DFT results

crystal, space group, case, theory, remark, result, observed
ordered In₀.₅GaAl₀.₅O₃, "R3, No. 146", "point defect Al_Ga (q = 0) (site 1 of 2), cell size N_atoms = 40", AM05, -, computed widest gap near the Fermi level 2.651 eV; computed gap between filled and empty levels 2.651 eV, -
ScAsSe₂Te, "R3m, No. 160", "point defect I_Te, 1-in-7 replacement", PBE+D3(BJ), -, computed widest gap near the Fermi level 0.746 eV; computed gap between filled and empty levels 0.000 eV, -
Y₃Sc₂InN₆, "P2/m, No. 10", -, r²SCAN, -, computed widest gap near the Fermi level 0.956 eV; computed gap between filled and empty levels 0.956 eV, -
SrAu2O4, I41/a, "Rb substituting for Sr, 1 in 4", r²SCAN, -, computed widest gap near the Fermi level 1.602 eV; computed gap between filled and empty levels 0.000 eV, -
3R graphite (C), -, "point defect B_C, -0.75% biaxial strain in the (0001) plane, 1/32 doping", GFN1-xTB (tight binding), -, computed widest gap near the Fermi level 0.239 eV; computed gap between filled and empty levels 0.000 eV, "C (diamond, Fd-3m): band gap 5.47 eV (undoped)"
ordered K₀.₅Na₀.₅H, "P4/mmm, No. 123", -, r²SCAN, -, computed widest gap near the Fermi level 3.030 eV; computed gap between filled and empty levels 3.030 eV, -
InGaAlP₃, "Cm, No. 8", "point defect Al_P (q = 0) (next to 2 Al, 1 Ga and 1 In), cell size N_atoms = 36", PBE0, doubtful, computed widest gap near the Fermi level 1.286 eV; net spin moment of the cell 2 μB, -
4H-SiC, -, "point defect In_Si (site 2 of 2), 1-in-16 replacement", PBE, -, computed widest gap near the Fermi level 1.677 eV; computed gap between filled and empty levels 0.000 eV, "undoped SiC (4H, P63mc): band gap 3.26 eV (indirect)"
SnSi₅C₆, "Pm, No. 6", -, PBE, -, computed widest gap near the Fermi level 0.904 eV; computed gap between filled and empty levels 0.904 eV, -
α-quartz SiO₂, -, "point defect V_O (q = 0), cell size N_atoms = 27", HSE06@PBE, -, computed widest gap near the Fermi level 6.964 eV; computed gap between filled and empty levels 6.964 eV, "undoped SiO2 (quartz, P3121): band gap 9.0 eV (approximate)"
ordered In₀.₅Ga₀.₅AlO₃, "R3, No. 146", "point defect V_Ga (q = 0), cell size N_atoms = 40", PBE, -, computed widest gap near the Fermi level 2.948 eV; computed gap between filled and empty levels 0.000 eV, -
Cu8O3S, P-42m, -, PBE, -, computed widest gap near the Fermi level 0.703 eV; computed gap between filled and empty levels 0.703 eV, -
TiSiO₄, "C2, No. 5", "point defect Bi_Ti, 1-in-6 replacement", HSE06, -, computed widest gap near the Fermi level 3.216 eV; computed gap between filled and empty levels 1.762 eV; net spin moment of the cell 1 μB; largest spin moment on one atom 0.279 μB, -
α-AgAlO₂, -, "point defect V_Ag (q = 0), cell size N_atoms = 28", PBEsol+D3(BJ), -, computed widest gap near the Fermi level 1.663 eV; computed gap between filled and empty levels 0.000 eV, "undoped AgAlO2 (3-layer polytype, R-3m): band gap 3.2 eV (powder, diffuse reflectance)"
ordered W₀.₅Mo₀.₅S₂, "P-3m1, No. 164", "point defect Cr_Mo, 1-in-8 replacement", PBE+D3(BJ), doubtful, computed widest gap near the Fermi level 0.511 eV; computed gap between filled and empty levels 0.511 eV, "undoped W0.5Mo0.5S2 (alloy, P63/mmc): band gap 1.4 eV (photoluminescence at ambient conditions)"
MoSTe, -, "isolated sheet, in-plane strain εxx = εyy = +1%", PBE, -, computed widest gap near the Fermi level 0.828 eV; computed gap between filled and empty levels 0.828 eV, -
chalcopyrite LiInTe₂, -, "point defect V_Li (q = 0), cell size N_atoms = 32", HSE06, -, computed widest gap near the Fermi level 1.996 eV; computed gap between filled and empty levels 0.000 eV; net spin moment of the cell 0.999 μB; largest spin moment on one atom 0.119 μB, "undoped LiInTe2 (chalcopyrite, I-42d): band gap 1.46 eV"
ordered Ba₀.₅Sr₀.₅TiO₃, "R3m, No. 160", "point defect Zr_Ti (site 1 of 2), 1-in-6 replacement", PBEsol, -, computed widest gap near the Fermi level 1.987 eV; computed gap between filled and empty levels 1.987 eV, "Ba0.5Sr0.5TiO3 (alloy, Pm-3m): optical gap 3.96 eV (film)"
cubic BaF₂, "Fm-3m, No. 225", "point defect Cs_Ba, with 25% cesium", PBEsol+D3, -, computed widest gap near the Fermi level 6.631 eV; computed gap between filled and empty levels 0.000 eV, "undoped BaF2 (Fm-3m): band gap 10.6 eV (probably a direct gap, at 298 K, by two-photon absorption)"
Cd2SiMoO7, Cm, "neutral O vacancy (site 5 of 5), 33-atom cell", HSE06@PBE, -, computed widest gap near the Fermi level 2.240 eV; computed gap between filled and empty levels 2.240 eV, -
Na₆SnWO₈, "P2, No. 3", "point defect V_O (q = 0) (site 4 of 4), cell size N_atoms = 32", r²SCAN, -, computed widest gap near the Fermi level 1.988 eV; computed gap between filled and empty levels 1.988 eV, -
ScAl3N4, Pm-3m, "neutral Al vacancy, 32-atom cell", PBE, -, computed widest gap near the Fermi level 2.144 eV; computed gap between filled and empty levels 0.000 eV, -
B1 AgCl, -, "point defect V_Cl (q = 0), cell size N_atoms = 32", PBEsol, -, computed widest gap near the Fermi level 1.428 eV; computed gap between filled and empty levels 0.000 eV, "undoped AgCl (Fm-3m): band gap 3.25 eV (0 K, indirect)"
GeSiN₂O, "Cm, No. 8", "point defect V_O (q = 0), -1.5% biaxial strain in the (001) plane of the ordered structure, 35-atom supercell", PBE0+D3(BJ)-ATM, -, computed widest gap near the Fermi level 5.700 eV; computed gap between filled and empty levels 5.700 eV, -